DFT results

compound; symmetry; system; functional; remark; result; lab value
Al6BAs7; No. 160; -; r²SCAN; -; "calculated largest Eg near the Fermi energy 0.616 eV; calculated gap between the highest occupied and lowest unoccupied levels 0.616 eV"; -
MgZn6O7; R3m; neutral O vacancy (site 5 of 7), 42-atom cell; GGA-PBEsol; -; "calculated largest Eg near the Fermi energy 0.989 eV; calculated gap between the highest occupied and lowest unoccupied levels 0.989 eV"; -
ordered ZnSe0.375Te0.625; No. 8; -; HSE; -; "calculated largest Eg near the Fermi energy 1.643 eV; calculated gap between the highest occupied and lowest unoccupied levels 1.643 eV"; -
Ba3SeF3; No. 148; substitutional tellurium on the selenium site (TeSe), 1 in 4; r²SCAN; -; "calculated largest Eg near the Fermi energy 2.207 eV; calculated gap between the highest occupied and lowest unoccupied levels 0.481 eV"; -
stannite Cu2CdSnSe4; -; substitutional sodium on the tin site (NaSn), 1 in 4; HSE; -; "calculated largest Eg near the Fermi energy 0.525 eV; calculated gap between the highest occupied and lowest unoccupied levels 0.000 eV"; undoped Cu2CdSnSe4 (stannite, I-42m): band gap 0.9 eV (298 K)
BaSn3O4; No. 190; -; HISS+SOC; -; "calculated largest Eg near the Fermi energy 2.881 eV; calculated gap between the highest occupied and lowest unoccupied levels 2.881 eV"; -
In2S3; No. 2; substitutional phosphorus on the sulfur site (PS) (site 1 of 3), 1 in 18; PBEsol+D3; -; "calculated largest Eg near the Fermi energy 0.840 eV; calculated gap between the highest occupied and lowest unoccupied levels 0.000 eV"; undoped In2S3 (I41/amd): band gap 2.1 eV
SbSe; No. 164; -; SOGGA11-X; doubtful; "calculated largest Eg near the Fermi energy 0.529 eV; calculated gap between the highest occupied and lowest unoccupied levels 0.529 eV"; -
B1 PbSe; -; substitutional ruthenium on the lead site (RuPb), 1 in 16; DSH; doubtful; calculated largest Eg near the Fermi energy 0.394 eV; undoped PbSe (Fm-3m): band gap 0.28 eV (direct)
Cu2ZnSiS4; No. 7; substitutional boron on the silicon site (BSi), 1 in 4; HSE; -; "calculated largest Eg near the Fermi energy 3.099 eV; calculated gap between the highest occupied and lowest unoccupied levels 0.000 eV"; undoped Cu2ZnSiS4 (α, orthorhombic): band gap 3.04 eV
Cd2HgSeTe2; No. 8; neutral cadmium-on-mercury antisite defect (CdHg), 36-atom cell; DD-r2SCANH; -; "calculated largest Eg near the Fermi energy 1.106 eV; calculated gap between the highest occupied and lowest unoccupied levels 1.106 eV"; -
kyanite (Al2SiO5); P-1; Cu substituting for Si (site 2 of 2), 1 in 8; MS-PBEl; -; "calculated largest Eg near the Fermi energy 4.948 eV; calculated gap between the highest occupied and lowest unoccupied levels 0.709 eV"; undoped Al2SiO5 (kyanite, P-1): band gap 9.4 eV (300 K, normal-incidence specular reflectance)
Ba4GeTeI2; No. 10; neutral barium vacancy defect (VBa) (next to 2 Ge, 3 I and 1 Te), 32-atom cell; r²SCAN; -; "calculated largest Eg near the Fermi energy 0.232 eV; calculated gap between the highest occupied and lowest unoccupied levels 0.232 eV"; -
Cs2CuAuBr6; No. 139; substitutional rubidium on the cesium site (RbCs), 1 in 8; r²SCAN; -; "calculated largest Eg near the Fermi energy 1.724 eV; calculated gap between the highest occupied and lowest unoccupied levels 0.608 eV"; -
AgGeTaO5; C2/c; neutral Ag vacancy, 32-atom cell; HSE; -; "calculated largest Eg near the Fermi energy 3.490 eV; calculated gap between the highest occupied and lowest unoccupied levels 0.000 eV; total spin moment per cell 1 μB; max. atomic spin moment ms 0.240 μB"; -
alpha-TeO2; No. 92; substitutional rhenium on the tellurium site (ReTe), 1 in 8; HSE; -; "calculated largest Eg near the Fermi energy 2.619 eV; calculated gap between the highest occupied and lowest unoccupied levels 2.619 eV; total spin moment per cell 3 μB"; undoped TeO2 (α, P41212): optical gap 3.75 eV
Y2Sc2GaN5; No. 160; substitutional zirconium on the scandium site (ZrSc) (site 2 of 2), 1 in 6; HSE; -; "calculated largest Eg near the Fermi energy 1.057 eV; calculated gap between the highest occupied and lowest unoccupied levels 0.000 eV"; -
thortveitite (Sc2Si2O7); No. 12; -; HSE; -; "calculated largest Eg near the Fermi energy 6.454 eV; calculated gap between the highest occupied and lowest unoccupied levels 6.454 eV"; -
ZnCr2SnO6; No. 146; substitutional fluorine on the oxygen site (FO) (site 2 of 2), 1 in 24; HSE; -; "calculated largest Eg near the Fermi energy 1.793 eV; calculated gap between the highest occupied and lowest unoccupied levels 0.114 eV; total spin moment per cell 25 μB; max. atomic spin moment ms 3.139 μB"; -
SiGe3N4O2; P1; -; GW (G₀W₀@r2SCAN); -; "calculated largest Eg near the Fermi energy 5.534 eV; calculated gap between the highest occupied and lowest unoccupied levels 5.534 eV"; -
Ca3VN3; No. 63; substitutional tin on the vanadium site (Sn_V), 1 in 4; GGA-PBEsol; -; "calculated largest Eg near the Fermi energy 0.543 eV; calculated gap between the highest occupied and lowest unoccupied levels 0.000 eV"; -
chalcopyrite ZnSiAs2; No. 122; substitutional niobium on the zinc site (NbZn), 25% Nb; HSE; -; "calculated largest Eg near the Fermi energy 0.636 eV; calculated gap between the highest occupied and lowest unoccupied levels 0.000 eV"; undoped ZnSiAs2 (I-42d): band gap 1.74 eV (experimental pseudodirect gap quoted from Landolt-Börnstein)
Mg2RuH4; Cmcm; -; HSE; -; "calculated largest Eg near the Fermi energy 1.632 eV; calculated gap between the highest occupied and lowest unoccupied levels 1.632 eV"; -
orthorhombic perovskite ScAlO3; -; substitutional arsenic on the scandium site (AsSc), 1 in 8; HSE; -; "calculated largest Eg near the Fermi energy 5.463 eV; calculated gap between the highest occupied and lowest unoccupied levels 5.463 eV"; -
scheelite-type BaWO4; -; substitutional cesium on the barium site (CsBa), 1 in 4; HSE; -; "calculated largest Eg near the Fermi energy 5.585 eV; calculated gap between the highest occupied and lowest unoccupied levels 0.223 eV; total spin moment per cell 1 μB; max. atomic spin moment ms 0.231 μB"; -
pyrochlore Ca2Sb2O7; -; substitutional germanium on the antimony site (GeSb), 1 in 8; HSE; -; "calculated largest Eg near the Fermi energy 1.635 eV; calculated gap between the highest occupied and lowest unoccupied levels 0.000 eV; total spin moment per cell 1 μB; max. atomic spin moment ms 0.245 μB"; Ca2Sb2O7 (Imma): optical gap 4.5 eV (from a Tauc plot, at an unstated temperature, by diffuse reflectance, on a powder)
CsMg2Zn2As3; No. 47; neutral helium interstitial defect (He_i), 32-atom cell; mBEEF; -; "calculated largest Eg near the Fermi energy 1.087 eV; calculated gap between the highest occupied and lowest unoccupied levels 1.087 eV"; -
YAgHfS4; No. 74; substitutional tantalum on the hafnium site (TaHf), 12.5% Ta; HSE; doubtful; calculated largest Eg near the Fermi energy 0.778 eV; -
MoGa3; P42/mnm; Al substituting for Ga (3-fold site), 1 in 24; HSE; -; "calculated largest Eg near the Fermi energy 0.488 eV; calculated gap between the highest occupied and lowest unoccupied levels 0.488 eV"; -
HfGeSi2O8; No. 71; neutral silicon vacancy defect (VSi), 48-atom cell; AM05; doubtful: the moment doesn't fit the electron count, so bands are partly filled on this k-mesh; "calculated largest Eg near the Fermi energy 2.655 eV; calculated gap between the highest occupied and lowest unoccupied levels 0.000 eV"; -
ordered K2.5Li0.5Sb; No. 166; substitutional cadmium on the lithium site (CdLi), 1 in 4; r2SCAN+rVV10; -; "calculated largest Eg near the Fermi energy 0.997 eV; calculated gap between the highest occupied and lowest unoccupied levels 0.000 eV"; -
KN2O2SF5; No. 11; substitutional chlorine on the sulfur site (ClS), 1 in 4; DFT-LDA; doubtful; calculated largest Eg near the Fermi energy 1.209 eV; -